Simulation summary

We ran PBE on tetragonal Ca3Hg2 (P4/mbm) (biaxially strained by +0.75% in the (110) plane) and found that its volume is 31.1 Å³/atom.
When monoclinic Co2Ni2SiGe (Pm) is calculated with PBE, the volume is 11.3 Å³/atom.
We ran MACE-MPA-0 (machine-learned potential) on tetragonal IrPdGe (P4/nmm) and found that its ΔE_f is -0.26 eV per atom.
When a two-dimensional (2D) nanosheet of ZrPtS2Se2 (+1.6% in-plane biaxial strain) is calculated with r2SCAN (remark: doubtful), the ionisation energy is 6.27 eV.
When monoclinic K4AgAuSbAs (Cm) (biaxially strained by -0.75% in the (001) plane) is calculated with PBEsol, the average electron effective mass is 0.32 m0.
When TiGe2 (Fddd) is measured, the band gap is 0 eV (metallic, no gap). We ran optB88-vdW on orthorhombic TiGe2 (Cmcm) and found that its theoretical bandgap is 0.00 eV.
When Ge7Sn (P3m1) is calculated with PBEsol, the volume is 24.3 Å³/atom.
Experiment gives Pb (Fm-3m) a volume of 30.32 Å³/atom (diffraction). When face-centered cubic Pb is calculated with PET-OMAD-S (machine-learned potential), the volume is 30.1 Å³/atom.
When tetragonal Li6ZnO4 (P4_2/nmc) (biaxially strained by +0.5% in the (001) plane) is calculated with LDA (VWN), the theoretical minimum direct energy gap is 3.505 eV.
When monoclinic NiPtCd2Al8 (P2/m) (biaxially strained by +1.5% in the (001) plane) is calculated with r2SCAN, the average DOS within approximately ±0.4 eV of the Fermi level is 0.296 states/eV per atom.
When hexagonal Ni4In (P-6m2) is calculated with PET-OMat-S (machine-learned potential) (remark: without LO-TO splitting), the highest Γ-point phonon frequency is 275 cm^-1.
Experimentally, MgGeO3 (Pbca) has an optical gap of 5.68 eV (polycrystal, 295 K, diffuse reflectance). We ran HSE06@PBE on ilmenite-type MgGeO3 (R-3) and found that its theoretical minimum direct energy gap is 5.459 eV.